Simulation summary

tetragonal Co2YP2 (I4/mmm, no. 139) was studied in AM05, where its calculated bandgap equals 0.00 eV.

Within HSE06, WPt4Al3 (P4/mmm) is found to have a calculated bandgap of 0.00 eV.

AlB2-type YB2 (P6/mmm, no. 191) was studied in r2SCAN, where its formation energy from the elements equals -0.64 eV atom⁻¹.

Within r2SCAN, monoclinic La4S4TeSe (C2/m, no. 12) is found to have a CBM effective mass of 0.74 m_0.

Within PET-MAD-S 1.6 (machine-learned potential), tetragonal Sr3AsClBr2 (P4/mmm, no. 123) is found to have a bulk modulus B0 of 32 GPa.

ferroelectric LiNbO3 (R3c) (+1.2% uniaxial strain along [0001]) was studied in r2SCAN, where its cell volume per atom equals 10.6 Å³/atom. In experiments on unstrained LiNbO3 (R3c), the volume is 10.62 Å³/atom (diffraction).

Within PET-MAD-S 1.6 (machine-learned potential), tetragonal Al4NP2Sb (P-4m2, no. 115) is found to have a lowest q = 0 optical phonon frequency ν_opt (minus sign if imaginary) of 70.63 cm⁻¹.

Within r2SCAN, hexagonal Zn2Mg3Ca3 (P-62m, no. 189) is found to have a lattice parameter along the a axis of 7.734 Å, a c lattice constant of 4.163 Å, a theoretical density of 2.494 g/cm^3 and a mean distance to the closest neighbouring atom of 3.056 Å.